Calculated properties

Task: estimate the HSE06 result for Ba$_{2}$P$_{2}$Se$_{6}$ (space group P2$_{1}$/c, no. 14).
Answer: a-axis lattice thermal conductivity at 300 K (BTE, HSE06) 0.66 W m⁻¹ K⁻¹, κ$_{lat}$ along the b axis at 300 K from the phonon Boltzmann equation in HSE06 0.67 W m⁻¹ K⁻¹, lattice thermal cond. κ$_{latt}$ ∥ c (T = 300 K, HSE06, Boltzmann eq.) 0.94 W m⁻¹ K⁻¹, phonon MFP at 50% of cumulative κ$_{L}$ at 300 K from the HSE06 Boltzmann transport equation 24.3 nm, isotopically pure mean κ$_{L}$ at 300 K (HSE06, BTE) 0.75 W m⁻¹ K⁻¹ and relative weight of the four-phonon channel in the scattering of phonons that carry heat, from HSE06-based Boltzmann transport at 300 K 11.9 %

Task: estimate the HSE06 result for Zn2GeS4 (space group I-42m).
Answer: a-axis lattice thermal conductivity at 300 K (BTE, HSE06) 10.49 W m⁻¹ K⁻¹, κ$_{lat}$ along the b axis at 300 K from the phonon Boltzmann equation in HSE06 10.49 W m⁻¹ K⁻¹, lattice thermal cond. κ$_{latt}$ ∥ c (T = 300 K, HSE06, Boltzmann eq.) 17.05 W m⁻¹ K⁻¹, phonon MFP at 50% of cumulative κ$_{L}$ at 300 K from the HSE06 Boltzmann transport equation 165.2 nm, isotopically pure mean κ$_{L}$ at 300 K (HSE06, BTE) 13.25 W m⁻¹ K⁻¹ and relative weight of the four-phonon channel in the scattering of phonons that carry heat, from HSE06-based Boltzmann transport at 300 K 10.3 %

Task: estimate the HSE06 result for ZnCd$_{2}$MgTe$_{4}$ (space group I$\bar{4}$, no. 82).
Answer: a-axis lattice thermal conductivity at 300 K (BTE, HSE06) 5.51 W m⁻¹ K⁻¹, κ$_{lat}$ along the b axis at 300 K from the phonon Boltzmann equation in HSE06 5.51 W m⁻¹ K⁻¹, lattice thermal cond. κ$_{latt}$ ∥ c (T = 300 K, HSE06, Boltzmann eq.) 5.26 W m⁻¹ K⁻¹, phonon MFP at 50% of cumulative κ$_{L}$ at 300 K from the HSE06 Boltzmann transport equation 187.4 nm, isotopically pure mean κ$_{L}$ at 300 K (HSE06, BTE) 5.52 W m⁻¹ K⁻¹ and relative weight of the four-phonon channel in the scattering of phonons that carry heat, from HSE06-based Boltzmann transport at 300 K 16.6 %

Task: estimate the HSE06 result for Rb2HgSnTe4 (space group I-42m).
Answer: a-axis lattice thermal conductivity at 300 K (BTE, HSE06) 0.31 W m⁻¹ K⁻¹, κ$_{lat}$ along the b axis at 300 K from the phonon Boltzmann equation in HSE06 0.31 W m⁻¹ K⁻¹, lattice thermal cond. κ$_{latt}$ ∥ c (T = 300 K, HSE06, Boltzmann eq.) 0.89 W m⁻¹ K⁻¹, phonon MFP at 50% of cumulative κ$_{L}$ at 300 K from the HSE06 Boltzmann transport equation 11.4 nm, isotopically pure mean κ$_{L}$ at 300 K (HSE06, BTE) 0.51 W m⁻¹ K⁻¹ and relative weight of the four-phonon channel in the scattering of phonons that carry heat, from HSE06-based Boltzmann transport at 300 K 14.8 %

As measured, WZnO4 (P2/c) has a thermal conductivity of 4.76 W/(m K) (along a, 300 K, steady-state longitudinal heat flow) and a thermal conductivity of 4.54 W/(m K) (along c, 300 K, steady-state longitudinal heat flow).
Task: estimate the HSE06 result for monoclinic WZnO$_{4}$.
Answer: a-axis lattice thermal conductivity at 300 K (BTE, HSE06) 3.55 W m⁻¹ K⁻¹, κ$_{lat}$ along the b axis at 300 K from the phonon Boltzmann equation in HSE06 1.94 W m⁻¹ K⁻¹, lattice thermal cond. κ$_{latt}$ ∥ c (T = 300 K, HSE06, Boltzmann eq.) 5.44 W m⁻¹ K⁻¹, phonon MFP at 50% of cumulative κ$_{L}$ at 300 K from the HSE06 Boltzmann transport equation 8.1 nm, isotopically pure mean κ$_{L}$ at 300 K (HSE06, BTE) 3.67 W m⁻¹ K⁻¹ and relative weight of the four-phonon channel in the scattering of phonons that carry heat, from HSE06-based Boltzmann transport at 300 K 11.3 %

Q: What does HSE06 give for VHfO$_{4}$ (space group C2/m, no. 12) (remark: without scattering by spins)?
A: The a-axis lattice thermal conductivity at 300 K (BTE, HSE06) is 7.09 W m⁻¹ K⁻¹, the κ$_{lat}$ along the b axis at 300 K from the phonon Boltzmann equation in HSE06 is 9.70 W m⁻¹ K⁻¹, the lattice thermal cond. κ$_{latt}$ ∥ c (T = 300 K, HSE06, Boltzmann eq.) is 5.41 W m⁻¹ K⁻¹, the isotopically pure mean κ$_{L}$ at 300 K (HSE06, BTE) is 7.32 W m⁻¹ K⁻¹ and the κ$_{L}$ along the highest-κ$_{L}$ direction (BTE, HSE06, 300 K) is 9.70 W m⁻¹ K⁻¹.

Task: estimate the HSE06 result for orthorhombic LuLaO$_{3}$.
Answer: a-axis lattice thermal conductivity at 300 K (BTE, HSE06) 2.43 W m⁻¹ K⁻¹, κ$_{lat}$ along the b axis at 300 K from the phonon Boltzmann equation in HSE06 2.32 W m⁻¹ K⁻¹, lattice thermal cond. κ$_{latt}$ ∥ c (T = 300 K, HSE06, Boltzmann eq.) 2.25 W m⁻¹ K⁻¹, phonon MFP at 50% of cumulative κ$_{L}$ at 300 K from the HSE06 Boltzmann transport equation 28.3 nm, isotopically pure mean κ$_{L}$ at 300 K (HSE06, BTE) 2.34 W m⁻¹ K⁻¹ and relative weight of the four-phonon channel in the scattering of phonons that carry heat, from HSE06-based Boltzmann transport at 300 K 22.0 %

Q: What does HSE06 give for TiV2O4 (space group Fd-3m) (remark: without scattering by spins)?
A: The a-axis lattice thermal conductivity at 300 K (BTE, HSE06) is 29.17 W m⁻¹ K⁻¹, the κ$_{lat}$ along the b axis at 300 K from the phonon Boltzmann equation in HSE06 is 29.17 W m⁻¹ K⁻¹, the lattice thermal cond. κ$_{latt}$ ∥ c (T = 300 K, HSE06, Boltzmann eq.) is 29.17 W m⁻¹ K⁻¹, the isotopically pure mean κ$_{L}$ at 300 K (HSE06, BTE) is 29.30 W m⁻¹ K⁻¹ and the κ$_{L}$ along the highest-κ$_{L}$ direction (BTE, HSE06, 300 K) is 29.17 W m⁻¹ K⁻¹.

Task: estimate the HSE06 result for Al$_{4}$GaSb$_{5}$ (space group Imm2, no. 44).
Answer: a-axis lattice thermal conductivity at 300 K (BTE, HSE06) 44.79 W m⁻¹ K⁻¹, κ$_{lat}$ along the b axis at 300 K from the phonon Boltzmann equation in HSE06 33.96 W m⁻¹ K⁻¹, lattice thermal cond. κ$_{latt}$ ∥ c (T = 300 K, HSE06, Boltzmann eq.) 39.25 W m⁻¹ K⁻¹, phonon MFP at 50% of cumulative κ$_{L}$ at 300 K from the HSE06 Boltzmann transport equation 775.9 nm, isotopically pure mean κ$_{L}$ at 300 K (HSE06, BTE) 40.18 W m⁻¹ K⁻¹ and relative weight of the four-phonon channel in the scattering of phonons that carry heat, from HSE06-based Boltzmann transport at 300 K 15.0 %

Q: What does HSE06 give for FeAlTeO6 (space group P-31c) (remark: without scattering by spins)?
A: The a-axis lattice thermal conductivity at 300 K (BTE, HSE06) is 11.78 W m⁻¹ K⁻¹, the κ$_{lat}$ along the b axis at 300 K from the phonon Boltzmann equation in HSE06 is 11.78 W m⁻¹ K⁻¹, the lattice thermal cond. κ$_{latt}$ ∥ c (T = 300 K, HSE06, Boltzmann eq.) is 9.48 W m⁻¹ K⁻¹, the isotopically pure mean κ$_{L}$ at 300 K (HSE06, BTE) is 11.14 W m⁻¹ K⁻¹ and the κ$_{L}$ along the highest-κ$_{L}$ direction (BTE, HSE06, 300 K) is 11.78 W m⁻¹ K⁻¹.

Task: estimate the HSE06 result for PtTm$_{2}$N$_{2}$ (space group I4/mmm, no. 139) (remark: without scattering by electrons; metallic, and in good metals electrons carry most of the heat; the lattice part leaves out scattering by electrons, so may be too high).
Answer: a-axis lattice thermal conductivity at 300 K (BTE, HSE06) 14.40 W m⁻¹ K⁻¹, κ$_{lat}$ along the b axis at 300 K from the phonon Boltzmann equation in HSE06 14.40 W m⁻¹ K⁻¹, lattice thermal cond. κ$_{latt}$ ∥ c (T = 300 K, HSE06, Boltzmann eq.) 12.69 W m⁻¹ K⁻¹, isotopically pure mean κ$_{L}$ at 300 K (HSE06, BTE) 13.91 W m⁻¹ K⁻¹ and κ$_{L}$ along the highest-κ$_{L}$ direction (BTE, HSE06, 300 K) 14.40 W m⁻¹ K⁻¹

Task: estimate the HSE06 result for TiCuKSe$_{3}$ (space group P2$_{1}$/m, no. 11).
Answer: a-axis lattice thermal conductivity at 300 K (BTE, HSE06) 0.89 W m⁻¹ K⁻¹, κ$_{lat}$ along the b axis at 300 K from the phonon Boltzmann equation in HSE06 2.66 W m⁻¹ K⁻¹, lattice thermal cond. κ$_{latt}$ ∥ c (T = 300 K, HSE06, Boltzmann eq.) 1.03 W m⁻¹ K⁻¹, phonon MFP at 50% of cumulative κ$_{L}$ at 300 K from the HSE06 Boltzmann transport equation 16.0 nm, isotopically pure mean κ$_{L}$ at 300 K (HSE06, BTE) 1.68 W m⁻¹ K⁻¹ and relative weight of the four-phonon channel in the scattering of phonons that carry heat, from HSE06-based Boltzmann transport at 300 K 9.9 %

Task: estimate the HSE06 result for BeZn$_{3}$Te$_{4}$ (space group P$\bar{4}$3m, no. 215).
Answer: a-axis lattice thermal conductivity at 300 K (BTE, HSE06) 15.04 W m⁻¹ K⁻¹, κ$_{lat}$ along the b axis at 300 K from the phonon Boltzmann equation in HSE06 15.04 W m⁻¹ K⁻¹, lattice thermal cond. κ$_{latt}$ ∥ c (T = 300 K, HSE06, Boltzmann eq.) 15.04 W m⁻¹ K⁻¹, phonon MFP at 50% of cumulative κ$_{L}$ at 300 K from the HSE06 Boltzmann transport equation 203.5 nm, isotopically pure mean κ$_{L}$ at 300 K (HSE06, BTE) 15.84 W m⁻¹ K⁻¹ and relative weight of the four-phonon channel in the scattering of phonons that carry heat, from HSE06-based Boltzmann transport at 300 K 14.1 %

Task: estimate the HSE06 result for wurtzite MgTe (space group P6$_{3}$mc, no. 186).
Answer: a-axis lattice thermal conductivity at 300 K (BTE, HSE06) 14.22 W m⁻¹ K⁻¹, κ$_{lat}$ along the b axis at 300 K from the phonon Boltzmann equation in HSE06 14.22 W m⁻¹ K⁻¹, lattice thermal cond. κ$_{latt}$ ∥ c (T = 300 K, HSE06, Boltzmann eq.) 17.16 W m⁻¹ K⁻¹, phonon MFP at 50% of cumulative κ$_{L}$ at 300 K from the HSE06 Boltzmann transport equation 116.5 nm, isotopically pure mean κ$_{L}$ at 300 K (HSE06, BTE) 15.93 W m⁻¹ K⁻¹ and relative weight of the four-phonon channel in the scattering of phonons that carry heat, from HSE06-based Boltzmann transport at 300 K 20.6 %

Task: estimate the HSE06 result for beta-Mg3As2 (space group P-3m1).
Answer: a-axis lattice thermal conductivity at 300 K (BTE, HSE06) 1.83 W m⁻¹ K⁻¹, κ$_{lat}$ along the b axis at 300 K from the phonon Boltzmann equation in HSE06 1.83 W m⁻¹ K⁻¹, lattice thermal cond. κ$_{latt}$ ∥ c (T = 300 K, HSE06, Boltzmann eq.) 2.11 W m⁻¹ K⁻¹, phonon MFP at 50% of cumulative κ$_{L}$ at 300 K from the HSE06 Boltzmann transport equation 8.3 nm, isotopically pure mean κ$_{L}$ at 300 K (HSE06, BTE) 1.94 W m⁻¹ K⁻¹ and relative weight of the four-phonon channel in the scattering of phonons that carry heat, from HSE06-based Boltzmann transport at 300 K 14.7 %

Q: What does HSE06 give for In2VO5 (space group Pna21) (remark: without scattering by spins, k-mesh untested)?
A: The a-axis lattice thermal conductivity at 300 K (BTE, HSE06) is 5.04 W m⁻¹ K⁻¹, the κ$_{lat}$ along the b axis at 300 K from the phonon Boltzmann equation in HSE06 is 3.96 W m⁻¹ K⁻¹, the lattice thermal cond. κ$_{latt}$ ∥ c (T = 300 K, HSE06, Boltzmann eq.) is 5.35 W m⁻¹ K⁻¹, the isotopically pure mean κ$_{L}$ at 300 K (HSE06, BTE) is 4.79 W m⁻¹ K⁻¹ and the κ$_{L}$ along the highest-κ$_{L}$ direction (BTE, HSE06, 300 K) is 5.35 W m⁻¹ K⁻¹.

Task: estimate the HSE06 result for chalcopyrite MgSiAs$_{2}$.
Answer: a-axis lattice thermal conductivity at 300 K (BTE, HSE06) 19.93 W m⁻¹ K⁻¹, κ$_{lat}$ along the b axis at 300 K from the phonon Boltzmann equation in HSE06 19.93 W m⁻¹ K⁻¹, lattice thermal cond. κ$_{latt}$ ∥ c (T = 300 K, HSE06, Boltzmann eq.) 19.91 W m⁻¹ K⁻¹, phonon MFP at 50% of cumulative κ$_{L}$ at 300 K from the HSE06 Boltzmann transport equation 227.3 nm, isotopically pure mean κ$_{L}$ at 300 K (HSE06, BTE) 20.16 W m⁻¹ K⁻¹ and relative weight of the four-phonon channel in the scattering of phonons that carry heat, from HSE06-based Boltzmann transport at 300 K 11.0 %

Task: estimate the HSE06 result for AlZn$_{2}$CuSe$_{4}$ (space group I$\bar{4}$2m, no. 121).
Answer: a-axis lattice thermal conductivity at 300 K (BTE, HSE06) 7.47 W m⁻¹ K⁻¹, κ$_{lat}$ along the b axis at 300 K from the phonon Boltzmann equation in HSE06 7.47 W m⁻¹ K⁻¹, lattice thermal cond. κ$_{latt}$ ∥ c (T = 300 K, HSE06, Boltzmann eq.) 8.13 W m⁻¹ K⁻¹, phonon MFP at 50% of cumulative κ$_{L}$ at 300 K from the HSE06 Boltzmann transport equation 140.5 nm, isotopically pure mean κ$_{L}$ at 300 K (HSE06, BTE) 7.81 W m⁻¹ K⁻¹ and relative weight of the four-phonon channel in the scattering of phonons that carry heat, from HSE06-based Boltzmann transport at 300 K 14.1 %

Task: estimate the HSE06 result for MgSnB$_{2}$O$_{6}$ (space group R$\bar{3}$, no. 148).
Answer: a-axis lattice thermal conductivity at 300 K (BTE, HSE06) 15.93 W m⁻¹ K⁻¹, κ$_{lat}$ along the b axis at 300 K from the phonon Boltzmann equation in HSE06 15.93 W m⁻¹ K⁻¹, lattice thermal cond. κ$_{latt}$ ∥ c (T = 300 K, HSE06, Boltzmann eq.) 10.73 W m⁻¹ K⁻¹, phonon MFP at 50% of cumulative κ$_{L}$ at 300 K from the HSE06 Boltzmann transport equation 51.4 nm, isotopically pure mean κ$_{L}$ at 300 K (HSE06, BTE) 14.84 W m⁻¹ K⁻¹ and relative weight of the four-phonon channel in the scattering of phonons that carry heat, from HSE06-based Boltzmann transport at 300 K 3.3 %

Task: estimate the HSE06 result for NbScCa$_{2}$O$_{6}$ (space group P2$_{1}$/c, no. 14).
Answer: a-axis lattice thermal conductivity at 300 K (BTE, HSE06) 4.87 W m⁻¹ K⁻¹, κ$_{lat}$ along the b axis at 300 K from the phonon Boltzmann equation in HSE06 4.62 W m⁻¹ K⁻¹, lattice thermal cond. κ$_{latt}$ ∥ c (T = 300 K, HSE06, Boltzmann eq.) 5.01 W m⁻¹ K⁻¹, phonon MFP at 50% of cumulative κ$_{L}$ at 300 K from the HSE06 Boltzmann transport equation 26.1 nm, isotopically pure mean κ$_{L}$ at 300 K (HSE06, BTE) 4.86 W m⁻¹ K⁻¹ and relative weight of the four-phonon channel in the scattering of phonons that carry heat, from HSE06-based Boltzmann transport at 300 K 10.5 %

Task: estimate the HSE06 result for YKO$_{2}$ (space group R$\bar{3}$m, no. 166).
Answer: a-axis lattice thermal conductivity at 300 K (BTE, HSE06) 10.78 W m⁻¹ K⁻¹, κ$_{lat}$ along the b axis at 300 K from the phonon Boltzmann equation in HSE06 10.78 W m⁻¹ K⁻¹, lattice thermal cond. κ$_{latt}$ ∥ c (T = 300 K, HSE06, Boltzmann eq.) 4.42 W m⁻¹ K⁻¹, phonon MFP at 50% of cumulative κ$_{L}$ at 300 K from the HSE06 Boltzmann transport equation 17.1 nm, isotopically pure mean κ$_{L}$ at 300 K (HSE06, BTE) 8.71 W m⁻¹ K⁻¹ and relative weight of the four-phonon channel in the scattering of phonons that carry heat, from HSE06-based Boltzmann transport at 300 K 9.0 %

Q: What does HSE06 give for stannite CuZn2GaSe4 (space group I-42m)?
A: The a-axis lattice thermal conductivity at 300 K (BTE, HSE06) is 8.15 W m⁻¹ K⁻¹, the κ$_{lat}$ along the b axis at 300 K from the phonon Boltzmann equation in HSE06 is 8.15 W m⁻¹ K⁻¹, the lattice thermal cond. κ$_{latt}$ ∥ c (T = 300 K, HSE06, Boltzmann eq.) is 9.22 W m⁻¹ K⁻¹, the phonon MFP at 50% of cumulative κ$_{L}$ at 300 K from the HSE06 Boltzmann transport equation is 134.3 nm, the isotopically pure mean κ$_{L}$ at 300 K (HSE06, BTE) is 8.64 W m⁻¹ K⁻¹ and the relative weight of the four-phonon channel in the scattering of phonons that carry heat, from HSE06-based Boltzmann transport at 300 K is 13.0 %.

Task: estimate the HSE06 result for SbO$_{5}$As (space group P2$_{1}$2$_{1}$2$_{1}$, no. 19).
Answer: a-axis lattice thermal conductivity at 300 K (BTE, HSE06) 7.14 W m⁻¹ K⁻¹, κ$_{lat}$ along the b axis at 300 K from the phonon Boltzmann equation in HSE06 2.67 W m⁻¹ K⁻¹, lattice thermal cond. κ$_{latt}$ ∥ c (T = 300 K, HSE06, Boltzmann eq.) 3.65 W m⁻¹ K⁻¹, phonon MFP at 50% of cumulative κ$_{L}$ at 300 K from the HSE06 Boltzmann transport equation 34.5 nm, isotopically pure mean κ$_{L}$ at 300 K (HSE06, BTE) 4.51 W m⁻¹ K⁻¹ and relative weight of the four-phonon channel in the scattering of phonons that carry heat, from HSE06-based Boltzmann transport at 300 K 18.5 %

Task: estimate the HSE06 result for V$_{2}$CeCaO$_{8}$ (space group I$\bar{4}$m2, no. 119).
Answer: a-axis lattice thermal conductivity at 300 K (BTE, HSE06) 4.34 W m⁻¹ K⁻¹, κ$_{lat}$ along the b axis at 300 K from the phonon Boltzmann equation in HSE06 4.34 W m⁻¹ K⁻¹, lattice thermal cond. κ$_{latt}$ ∥ c (T = 300 K, HSE06, Boltzmann eq.) 6.35 W m⁻¹ K⁻¹, phonon MFP at 50% of cumulative κ$_{L}$ at 300 K from the HSE06 Boltzmann transport equation 17.0 nm, isotopically pure mean κ$_{L}$ at 300 K (HSE06, BTE) 5.02 W m⁻¹ K⁻¹ and relative weight of the four-phonon channel in the scattering of phonons that carry heat, from HSE06-based Boltzmann transport at 300 K 7.9 %

Experiment gives Si3N4 (P63/m) a thermal conductivity of 69 W/(m K) (in the basal plane, 300 K) and a thermal conductivity of 180 W/(m K) (along c, 300 K).
Q: What does HSE06 give for gamma-Si$_{3}$N$_{4}$?
A: The a-axis lattice thermal conductivity at 300 K (BTE, HSE06) is 135.34 W m⁻¹ K⁻¹, the κ$_{lat}$ along the b axis at 300 K from the phonon Boltzmann equation in HSE06 is 135.34 W m⁻¹ K⁻¹, the lattice thermal cond. κ$_{latt}$ ∥ c (T = 300 K, HSE06, Boltzmann eq.) is 135.34 W m⁻¹ K⁻¹, the phonon MFP at 50% of cumulative κ$_{L}$ at 300 K from the HSE06 Boltzmann transport equation is 272.6 nm, the isotopically pure mean κ$_{L}$ at 300 K (HSE06, BTE) is 139.30 W m⁻¹ K⁻¹ and the relative weight of the four-phonon channel in the scattering of phonons that carry heat, from HSE06-based Boltzmann transport at 300 K is 1.4 %.

Task: estimate the HSE06 result for Mg2VF6 (space group P42/mnm) (remark: without scattering by spins).
Answer: a-axis lattice thermal conductivity at 300 K (BTE, HSE06) 12.18 W m⁻¹ K⁻¹, κ$_{lat}$ along the b axis at 300 K from the phonon Boltzmann equation in HSE06 12.18 W m⁻¹ K⁻¹, lattice thermal cond. κ$_{latt}$ ∥ c (T = 300 K, HSE06, Boltzmann eq.) 16.43 W m⁻¹ K⁻¹, isotopically pure mean κ$_{L}$ at 300 K (HSE06, BTE) 13.74 W m⁻¹ K⁻¹ and κ$_{L}$ along the highest-κ$_{L}$ direction (BTE, HSE06, 300 K) 16.43 W m⁻¹ K⁻¹

Task: estimate the HSE06 result for LaSnF7 (space group P21/c).
Answer: a-axis lattice thermal conductivity at 300 K (BTE, HSE06) 1.67 W m⁻¹ K⁻¹, κ$_{lat}$ along the b axis at 300 K from the phonon Boltzmann equation in HSE06 1.88 W m⁻¹ K⁻¹, lattice thermal cond. κ$_{latt}$ ∥ c (T = 300 K, HSE06, Boltzmann eq.) 1.86 W m⁻¹ K⁻¹, phonon MFP at 50% of cumulative κ$_{L}$ at 300 K from the HSE06 Boltzmann transport equation 21.4 nm, isotopically pure mean κ$_{L}$ at 300 K (HSE06, BTE) 1.78 W m⁻¹ K⁻¹ and relative weight of the four-phonon channel in the scattering of phonons that carry heat, from HSE06-based Boltzmann transport at 300 K 15.1 %

Q: What does HSE06 give for NbGdO$_{4}$ (space group C2/c, no. 15) (remark: without scattering by spins)?
A: The a-axis lattice thermal conductivity at 300 K (BTE, HSE06) is 4.43 W m⁻¹ K⁻¹, the κ$_{lat}$ along the b axis at 300 K from the phonon Boltzmann equation in HSE06 is 3.49 W m⁻¹ K⁻¹, the lattice thermal cond. κ$_{latt}$ ∥ c (T = 300 K, HSE06, Boltzmann eq.) is 4.62 W m⁻¹ K⁻¹, the isotopically pure mean κ$_{L}$ at 300 K (HSE06, BTE) is 4.26 W m⁻¹ K⁻¹ and the κ$_{L}$ along the highest-κ$_{L}$ direction (BTE, HSE06, 300 K) is 4.81 W m⁻¹ K⁻¹.

Experimentally, Mg2Ge (Fm-3m) has a thermal conductivity of 6.28 W/(m K) (300 K, measured total) and a thermal conductivity of 10 W/(m K) (298 K, modulated Angström method).
Q: What does HSE06 give for antifluorite Mg2Ge (space group Fm-3m)?
A: The a-axis lattice thermal conductivity at 300 K (BTE, HSE06) is 9.49 W m⁻¹ K⁻¹, the κ$_{lat}$ along the b axis at 300 K from the phonon Boltzmann equation in HSE06 is 9.49 W m⁻¹ K⁻¹, the lattice thermal cond. κ$_{latt}$ ∥ c (T = 300 K, HSE06, Boltzmann eq.) is 9.49 W m⁻¹ K⁻¹, the phonon MFP at 50% of cumulative κ$_{L}$ at 300 K from the HSE06 Boltzmann transport equation is 14.4 nm, the isotopically pure mean κ$_{L}$ at 300 K (HSE06, BTE) is 10.08 W m⁻¹ K⁻¹ and the relative weight of the four-phonon channel in the scattering of phonons that carry heat, from HSE06-based Boltzmann transport at 300 K is 7.4 %.

Q: What does HSE06 give for AgHg2AlTe4 (space group I-42m)?
A: The a-axis lattice thermal conductivity at 300 K (BTE, HSE06) is 1.22 W m⁻¹ K⁻¹, the κ$_{lat}$ along the b axis at 300 K from the phonon Boltzmann equation in HSE06 is 1.22 W m⁻¹ K⁻¹, the lattice thermal cond. κ$_{latt}$ ∥ c (T = 300 K, HSE06, Boltzmann eq.) is 1.09 W m⁻¹ K⁻¹, the phonon MFP at 50% of cumulative κ$_{L}$ at 300 K from the HSE06 Boltzmann transport equation is 108.3 nm, the isotopically pure mean κ$_{L}$ at 300 K (HSE06, BTE) is 1.18 W m⁻¹ K⁻¹ and the relative weight of the four-phonon channel in the scattering of phonons that carry heat, from HSE06-based Boltzmann transport at 300 K is 30.6 %.

Task: estimate the HSE06 result for Al$_{10}$ZnO$_{16}$ (space group R3m, no. 160).
Answer: a-axis lattice thermal conductivity at 300 K (BTE, HSE06) 21.64 W m⁻¹ K⁻¹, κ$_{lat}$ along the b axis at 300 K from the phonon Boltzmann equation in HSE06 21.64 W m⁻¹ K⁻¹, lattice thermal cond. κ$_{latt}$ ∥ c (T = 300 K, HSE06, Boltzmann eq.) 21.49 W m⁻¹ K⁻¹, phonon MFP at 50% of cumulative κ$_{L}$ at 300 K from the HSE06 Boltzmann transport equation 107.2 nm, isotopically pure mean κ$_{L}$ at 300 K (HSE06, BTE) 22.14 W m⁻¹ K⁻¹ and relative weight of the four-phonon channel in the scattering of phonons that carry heat, from HSE06-based Boltzmann transport at 300 K 2.3 %

Q: What does HSE06 give for Mg$_{2}$SrSb$_{2}$ (space group P$\bar{3}$m1, no. 164)?
A: The a-axis lattice thermal conductivity at 300 K (BTE, HSE06) is 7.08 W m⁻¹ K⁻¹, the κ$_{lat}$ along the b axis at 300 K from the phonon Boltzmann equation in HSE06 is 7.08 W m⁻¹ K⁻¹, the lattice thermal cond. κ$_{latt}$ ∥ c (T = 300 K, HSE06, Boltzmann eq.) is 6.46 W m⁻¹ K⁻¹, the phonon MFP at 50% of cumulative κ$_{L}$ at 300 K from the HSE06 Boltzmann transport equation is 40.0 nm, the isotopically pure mean κ$_{L}$ at 300 K (HSE06, BTE) is 6.99 W m⁻¹ K⁻¹ and the relative weight of the four-phonon channel in the scattering of phonons that carry heat, from HSE06-based Boltzmann transport at 300 K is 12.0 %.